Calculated properties

* hexagonal BaBr2, uniaxial strain ∥ [1-100]: +3%, transverse dimensions constant: DFT (r2SCAN) εs 13.3
* ScZrRu2 in P4/mmm: HISS+SOC computed bandgap energy 0.00 eV
* CdAl2O4 in Pnma: SevenNet-0 (machine-learned potential) ΔEf -2.43 eV atom⁻¹; vs expt.: CdAl2O4 (phase not stated): formation enthalpy -1919 kJ/mol (298 K)
* Ba3Bi2Se6 in R-3m, cell parameters taken from Sr3Bi2Se6: r2SCAN+rVV10 (remark: without LO-TO splitting) highest optical phonon frequency at Γ 198 1/cm
* Ag2CaPbCl6 in R3: r2SCAN+rVV10 electron effective mass m* 1.38 m_e
* calcite (CaCO3): DFT (r2SCAN) lattice constant a 5.021 Å, lattice constant c 16.96 Å, ρ_calc 2.693 g/cm3, average nearest-neighbour interatomic distance 1.506 Å, shortest Ca–neighbor distance in the first coordination shell 2.363 Å, first-shell Ca bond distance (max.) 2.363 Å; vs expt.: a = 4.99, c = 17.1 Å (calcite), density 2.72 g/cm³ (calcite, specific gravity)
* TiAg2Al3 in Pm: hybrid DFT (HSE06) computed bandgap energy 0.00 eV
* LiBa2AgAs2 in P-6m2: OFR2 computed minimum direct band gap 0.694 eV
* Au6Cu in P4/mmm: DFT (PBEsol) ΔEf 0.07 eV atom⁻¹
* ScIn2AlN4 in Amm2: DFT (PBEsol) (remark: doubtful) direction-averaged hole mass mh (harmonic mean) 1.178 m_e
* LiSnBr3 in P21/m: DFT (PBEsol) (remark: without LO-TO splitting) highest optical phonon frequency at Γ 334 1/cm
* Rb2TeF4Br2 in I4/mmm: DFT (LDA) (remark: doubtful) electron effective mass m* 0.41 m_e
* EuNiGe3 in I4mm: DFT (r2SCAN) ΔEf -0.54 eV atom⁻¹
* In4NAs3 in Amm2, -2.25% biaxial (001) strain at constant perpendicular cell length: DFT (r2SCAN) mean density of states in a window of roughly ±0.2 eV centred on EF 0.118 states/eV per atom, E_strained − E_unstrained 11.82 meV per atom, average in-plane stress (tensile positive) -3.560 GPa
* Cu2ZnI4 in I-42m, under uniaxial strain of +2% in the [100] direction: DFT (r2SCAN) volume 31.6 A^3/atom
* LiCu3 in Pm-3m, +2.4% shear strain between [110] and [001]: LAK computed bandgap energy 0.00 eV
* H3SBr in R3m, under uniaxial strain of -1.5% in the [1-100] direction: BEEF-vdW (remark: doubtful: it relaxed to a cell whose proportions differ from the given one's by over 8%) computed minimum direct band gap 4.525 eV
* MgScIrPt in F-43m: PET-MAD-S 1.6 (machine-learned potential) ΔEf -0.97 eV atom⁻¹
* Pt2CuAl in Pmmm: PET-MAD-S 1.6 (machine-learned potential) bulk elastic modulus 181 GPa
* TaAs in P-62m: optB88-vdW (remark: without LO-TO splitting) highest optical phonon frequency at Γ 271 1/cm; vs expt.: TaAs (I41md): highest zone-centre phonon 261 cm⁻¹ (at room temperature, by polarised Raman scattering, on a single crystal)
* GaTaO4 in F-43m, cell parameters taken from GaVO4: DFT (PBEsol) lowest optical phonon frequency at Γ (imaginary shown as negative) -211.3 1/cm, mean electronic dielectric constant ε∞ 2.337, polarization-averaged long-wavelength refractive index 1.529, signed birefringence (nε − nω) 0.000
* HfTe4 in P4/mcc: DFT (r2SCAN) single-crystal elastic constant C33 77.45 GPa, single-crystal elastic constant C44 15.16 GPa, Poisson's ratio (Voigt–Reuss–Hill average) 0.188, polycrystalline longitudinal sound velocity 2.951 km/s, transverse sound velocity vt of the polycrystalline aggregate 1.829 km/s, θD^el 188.7 K
* B2 RuAl in Pm-3m: DFT (PBEsol) mean density of states in a window of roughly ±0.2 eV centred on EF 0.779 states/eV per atom, Fermi velocity averaged over the Fermi surface 5.674 10⁵ m/s, polarization-averaged intraband plasma energy 7.868 eV, direction-averaged resistivity scaling figure of merit (ρ0λ) 5.541 10⁻¹⁶ Ω m²
* Pd2InF8 in C2/m, under uniaxial strain of -0.5% in the [010] direction: DFT (PBEsol) (remark: without LO-TO splitting) highest optical phonon frequency at Γ 585 1/cm